First-principles data

DFT (LDA) gives rhombohedral MgPbSe$_2$ (R3m, rhombohedral) a formation energy per atom of -0.7 eV atom⁻¹. hybrid DFT (HSE06) predicts that berlinite aluminum phosphate (P3$_2$21, trigonal) has a calculated energy band gap of 7.4 eV. Experimentally, AlPO4 (phase not stated) has an optical gap of 8.1 eV. PBE0 gives K2AgCl3 (P-3m1) a calculated energy band gap of 4.6 eV. DFT (r2SCAN) gives monoclinic PdPt$_2$Si$_4$Ti (Pm, monoclinic) (-4.5% isotropic strain within the (001) plane) a D(E) averaged from about 0.2 eV below to about 0.2 eV above E$_F$ of 0.499 states/eV per atom, an energy difference ΔE with respect to the unstrained lattice of 54.07 meV/atom and an average of the two in-plane principal stresses (tension taken as positive) of -13.25 GPa. LAK predicts that rhombohedral CdIn$_2$Li$_4$Pd (R3m, rhombohedral) has a D(E) averaged from about 0.2 eV below to about 0.2 eV above E$_F$ of 0.322 states/eV per atom. DFT (r2SCAN) predicts that Ba2SrTi3O9 (Pmm2) (remark: without LO-TO splitting) has a highest phonon wavenumber at q = 0 (without LO–TO splitting) of 750 cm⁻¹. DFT (r2SCAN) predicts that monoclinic Ge$_3$O$_8$Si (P2, monoclinic) (+1% isotropic strain within the (001) plane) (remark: doubtful) has a hole effective mass m$_h$* harmonically averaged over directions of 1.063 m_0. WC gives rhombohedral C$_2$TaTi (R$\bar{3}$m, rhombohedral) ([0001] axis strained uniaxially by +2%) a D(E) averaged from about 0.2 eV below to about 0.2 eV above E$_F$ of 0.301 states/eV per atom and a mean magnitude of the group velocity on the Fermi surface of 6.773 10⁵ m/s. rigid-ion Morse (force field) gives Sc2O3 (R-3) a cell volume per atom of 12 Å3/atom. As measured, Sc2O3 (Ia-3) has a volume of 11.96 Å³/atom (diffraction). PET-OMat-S (machine-learned potential) predicts that TiVO4 (Pmn21) has a relative energy E$_{rel}$ (reference: P21/c structure) of 3.30 meV/atom. MACE-MPA-0+D3(BJ) (machine-learned potential) predicts that rhombohedral Al$_3$As$_3$Ga$_2$P$_2$ (R3m, rhombohedral) has a bulk modulus B of 87 GPa. DFT (r2SCAN) predicts that PdNiGe2 (Pmc21) has a D(E) averaged from about 0.2 eV below to about 0.2 eV above E$_F$ of 0.240 states/eV per atom. PBE0@PBE gives triclinic silica (P1, triclinic) a calculated minimum vertical band gap of 8.309 eV. In the lab, SiO2 (P42/mnm) shows an optical gap of 8.75 eV (single crystal, 290 K, optical absorption threshold). DFT (LDA) predicts that cubic CGa$_4$ (P$\bar{4}$3m, cubic) (at a pressure of 8 GPa) has a cell volume per atom of 14 Å3/atom. hybrid DFT (HSE06) gives a nanosheet of indium monosulfide (uniaxial strain of +2.4% parallel to the shortest primitive vector) an electron affinity χ of 4.2 eV. r2SCAN+rVV10 gives ZrTiS2Se2 (P3m1) a formation energy per atom of -1.6 eV atom⁻¹. PET-MAD-S 1.6 (machine-learned potential) predicts that In2AlPSb2 (I-4m2) (remark: without LO-TO splitting) has a highest phonon wavenumber at q = 0 (without LO–TO splitting) of 322 cm⁻¹. GFN1-xTB (tight binding) gives monoclinic MoS$_4$W (Pm, monoclinic) (+0.5% isotropic strain within the (001) plane) a cell volume per atom of 17 Å3/atom. revTPSS predicts that MnZnSeTe (P3m1) (remark: not the ground state) has a cell volume per atom of 21 Å3/atom. DFT-PBEsol gives HfTaO4 (R-3m) (-1.5% uniaxial strain along [0001], other dimensions held) a calculated energy band gap of 0.0 eV. DFT-PBE gives cubic AgAlCoRu (F$\bar{4}$3m, cubic) a single-crystal elastic constant C12 of 153.8 GPa, a single-crystal elastic constant C44 of 81.78 GPa, a maximum atom-resolved spin moment of 1.371 Bohr magnetons, an isotropically averaged Drude plasma energy of 4.450 eV, a ⟨ρλ⟩ (orientational average) of 9.570 10⁻¹⁶ Ω m² and a ν$_H$ of 0.379. SevenNet-0 (machine-learned potential) gives cubic CdGa$_4$O$_8$Zn (F$\bar{4}$3m, cubic) a cell volume per atom of 11 Å3/atom. DFT (LDA) gives SnTiN2Cl2 (Pmm2) a calculated minimum vertical band gap of 1.317 eV. r2SCAN+rVV10 predicts that trigonal S$_7$SeW$_4$ (P3m1, trigonal) (+0.8% isotropic strain within the (0001) plane) has a calculated energy band gap of 0.7 eV. PET-OMat-S+D3(BJ) (machine-learned potential) predicts that tetragonal hafnium oxide (at a pressure of 6 GPa) has a lowest zone-center optical phonon frequency (negative if imaginary) of 111.5 cm⁻¹. DFT-PBE gives tetragonal As$_2$BaCoCu (I$\bar{4}$m2, tetragonal) a lattice parameter a of 4.133 Å, a cell length c of 12.19 Å, a mass per unit volume of 6.537 g/cc, an average nearest-neighbour interatomic distance of 2.610 Å, a minimum distance from Cu to its nearest neighbors of 2.401 Å and a longest Cu–neighbour distance in the first coordination sphere of 2.401 Å. HSE06@PBE gives KLaC2O6 (Cm) (+3% biaxial strain in the (001) plane, other dimensions held) (remark: doubtful) a calculated minimum vertical band gap of 7.894 eV. optB88-vdW predicts that CrCl2 (Pnn2) has a maximum atom-resolved spin moment of 3.767 Bohr magnetons. Measurements on CrCl2 (distorted rutile, Pnnm) find an ordered moment of 3.86 μB (for Cr). SevenNet-0 (machine-learned potential) gives tetragonal MgO$_4$Ti$_2$ (I4/mmm, tetragonal) a cell volume per atom of 11 Å3/atom. DFT-PBE predicts that rhombohedral cobalt aluminide (R$\bar{3}$m, rhombohedral) has a net spin moment of 0.3 μB/atom. DFT-PBEsol gives rhombohedral AuGaTe$_2$ (R$\bar{3}$m, rhombohedral) a formation energy per atom of -0.1 eV atom⁻¹. DFT-PBEsol predicts that CsCl-type MnPd (remark: not the ground state) has a cell volume per atom of 14 Å3/atom. Experimentally, MnPd (Pm-3m) has a volume of 15.63 Å³/atom (diffraction).